compound & space group & case & measured & theory & result \\
\hline
cuprite (Cu2O) & - & biaxially strained by -1.2% in the (001) plane & unstrained Cu2O (Pn-3m): volume = 12.96 Å³/atom (diffraction) & MACE-MPA-0 (machine-learned potential) & mean atomic volume 13 Å3/atom \\
AlGaN2 & P3m1 & - & - & DFT (PBE) & K0 183 GPa \\
GeO6SnZn2 & R3 & - & - & r2SCAN meta-GGA & mean atomic volume 11 Å3/atom \\
CoFe & C2/m & - & - & SevenNet-0 (machine-learned potential) & formation enthalpy -0.1 eV atom⁻¹ \\